Within PET-MAD, by classical dynamics, ordered Hg$_{0.75}$Cd$_{0.25}$Te (P$\bar{4}$3m, no. 215) (element: Hg, temperature: 700, vacancies: 2) (remark: an upper limit) is found to have a log10 Hg self-diffusivity (or upper limit) in MD simulations with a universal machine-learned force field at T = 700 K and 2% Hg-site vacancy concentration of -8.26 cm²/s.
ZrMnP (Pnma, no. 62) was studied in DFT-r2SCAN (remark: the magnetic order is undecided), where its maximum magnetic moment on an individual atom equals 2.49 μ_B, its μ_0M_s equals 0.55 T, its Fermi-level spin polarization magnitude equals 29 % and its ferromagnetic stabilization energy relative to the lowest competing magnetic order equals 3 meV per magnetic atom. When it is measured, the net moment is 0.633 μB/atom (at 50 K, by magnetometry, on a single crystal).